Computed values

When Nb5TaN6 [P-6m2, no. 187] ((0001) plane strained biaxially by +2.4%) is calculated with PW91, the DOS within ~0.4 eV of EF is 0.248 states/eV per atom. As measured, WO3 (P4/nmm) has a volume of 13.83 Å³/atom (diffraction). When WO3 (tungsten trioxide) [P4/nmm, no. 129] is calculated with PBEsol, the atomic volume is 13.9 Å³ per atom. When InTe (indium monotelluride) [P63/mmc, no. 194] (lattice fixed to that of InSe) is calculated with PBE+D3(BJ) (remark: doubtful), the polycrystalline shear modulus in the Voigt-Reuss-Hill approximation is 16.78 GPa, the VRH-averaged elastic modulus E is 45.91 GPa, the C11 is 74.99 GPa, the C12 is 48.48 GPa, the C13 is 40.35 GPa and the C33 is 119.9 GPa. When Rh5CrSc2B2 [P4/mbm, no. 127] is calculated with PBE, the net magnetic moment μ is 0.28 μ_B/atom.